DFT results

Sc5Te2 (Cmcm), neutral Te vacancy (site 1 of 2), 28-atom cell / PBEsol (remark: doubtful: it relaxed to a cell whose proportions differ from the given one's by over 8%) / density of states N(E) averaged over approximately E_F ± 0.4 eV: 1.063 states/eV per atom
Sn₃PdInNi₆Sb (Pmm2, No. 25) / PBEsol+DMFT / largest lasting magnetic moment of any d shell in the paramagnetic regime: 0.094 μB / largest instantaneous d-electron local moment: 0.979 μB / mass enhancement factor: 1.331
NbCs₂ClI₅ (I4mm, No. 107), tellurium at the chlorine position, 1 out of 4 / r2SCAN+SOC (remark: doubtful: it includes the strain energy of another functional's geometry) / substitution energy: 1.6 eV
V₂Nb₃TaC₃ (P3m1, No. 156), neutral niobium vacancy defect (site 2 of 3), 36-atom supercell, elemental reference states / PBEsol / formation energy: 4.7 eV
Zn₈SeTe₇ (Cm, No. 8) / rev-vdW-DF2 / computed widest DOS gap near the Fermi level E_F: 0.959 eV / computed energy separation between the highest filled and lowest empty states: 0.959 eV
FeTi₃N(1 1 0) surface (Cmcm, No. 63), 5.7 Å thin film / PBEsol / density of states N(E) averaged over approximately E_F ± 0.2 eV: 0.876 states/eV per atom
iron(III) arsenate (C2, No. 5), neutral antisite arsenic on the iron sublattice, 24-atom supercell, elemental reference states / PBEsol / formation energy: 0.9 eV
PbSnRu (Ima2, No. 46) / PBEsol / polycrystalline longitudinal elastic wave velocity v_l: 4.096 km/s / v_t (polycrystal): 2.209 km/s / Debye characteristic temperature from elastic data: 269.3 K
TaTiO₄ (P2/c, No. 13) / r²SCAN / density of states N(E) averaged over approximately E_F ± 0.4 eV: 0.278 states/eV per atom / DOS spin polarization near E_F: 94.00 % / highest spin moment of any atom: 0.710 μB
bismuth oxyselenide(1 0 0) surface (C2/c, No. 15), 4.1 Å thin film / SevenNet-l3i5+D3(BJ) (machine-learned potential) / E_surf: 0.5 J m-2
P₂WO₈ (P1̄, No. 2) / HSEsol / computed widest DOS gap near the Fermi level E_F: 3.570 eV / computed energy separation between the highest filled and lowest empty states: 3.570 eV
InAgFr₂Cl₆ (Fm3̄m, No. 225), oxygen at the chlorine position, 1 out of 24 / r2SCANh / cell spin magnetic moment: 1 μB
In₂Au (Fm3̄m, No. 225), iridium at the indium position, 1 out of 16 / PBEsol (remark: doubtful) / density of states N(E) averaged over approximately E_F ± 0.4 eV: 0.402 states/eV per atom
Ta2O5 (Cmcm), neutral Ta vacancy, 42-atom cell / HSE06 / computed energy separation between the highest filled and lowest empty states: 2.228 eV / cell spin magnetic moment: 1 μB / highest spin moment of any atom: 0.525 μB
ZrHf₃Se₅Te₃ (Cm, No. 8) / HSE06+D3(BJ) / computed energy separation between the highest filled and lowest empty states: 0.089 eV
ZnAlGa₂Sc₁₂ (Imm2, No. 44) / r²SCAN / average volume per atom: 21 A^3/atom
CuCa₃N₂O(1 1 0) surface (P4/mmm, No. 123), 7.4 Å thin film / HSE06 (remark: doubtful: it includes the strain energy of another functional's geometry) / E_surf: 0.6 J m-2
Ag₂Pd₃Sr (P6/mmm, No. 191) / PBEsol+DMFT / largest lasting magnetic moment of any d shell in the paramagnetic regime: 0.011 μB / largest instantaneous d-electron local moment: 0.524 μB / mass enhancement factor: 1.014
fcc iridium, substitutional germanium, 1 out of 27 / MS1 (remark: doubtful: it includes the strain energy of another functional's geometry) / substitution energy: 0.6 eV
PdSnSe4 (P2/m), sheet, 3 layers / TM / valence band maximum below the vacuum level: 5.4 eV
D022 NbAl3 (I4/mmm), V substituting for Al (site 2 of 2), 1 in 27 / HSEsol / density of states N(E) averaged over approximately E_F ± 0.4 eV: 0.147 states/eV per atom / DOS spin polarization near E_F: 41.86 % / cell spin magnetic moment: 1.831 μB / highest spin moment of any atom: 2.085 μB
SbAsP₆ (R3, No. 146) / PBEsol (remark: doubtful) / ⟨ε_∞⟩: 28.96 / zero-frequency electronic refractive index (directional average): 5.381
Ta₄GeSi (P4/mcc, No. 124) / r2SCAN+SOC / density of states N(E) averaged over approximately E_F ± 0.4 eV: 0.491 states/eV per atom
IrTiGe(0 1 0) surface (Pnma, No. 62), 3.9 Å thin film / PBEsol / computed band gap: 0.0 eV [experimental value: bulk IrTiGe (Pnma): band gap = 0 eV (a metal, no gap)]
Pt3Pd3Zn (P63/m), neutral Pt vacancy, 28-atom cell, from the pure elements / r²SCAN / formation energy: 0.9 eV
Al₂YbGe₂(0001) surface (P3̄m1, No. 164), 6.7 Å thin film / r²SCAN (remark: doubtful) / film thickness t from the outermost nuclear positions: 4.724 Å
Nb3VCr2Co2 (I4mm) / r2SCAN+rVV10 (remark: doubtful: a missing or small moment may come from starting with too little spin, or none) / average volume per atom: 14 A^3/atom
RhKRb₂F₆ (Fm3̄m, No. 225), thallium at the potassium position, 1 out of 4 / HSE06 / substitution energy: 2.6 eV
HgPdTl₂Cl₆ (C2/m, No. 12) / r²SCAN / average volume per atom: 29 A^3/atom
Zr2Pt2GaAl (P-6m2) / r2SCAN+SOC / density of states N(E) averaged over approximately E_F ± 0.4 eV: 0.630 states/eV per atom
GaNi₂AgF₈ (Cmmm, No. 65), neutral fluorine vacancy defect (3-fold site), 24-atom supercell, elemental reference states / HSE06 / formation energy: 5.4 eV
NbVF6 (Fm-3m) / r²SCAN (remark: not the ground state; doubtful: the run may have ended in a false, metastable or unconverged electronic or spin state) / density of states N(E) averaged over approximately E_F ± 0.4 eV: 0.628 states/eV per atom / DOS spin polarization near E_F: -59.33 %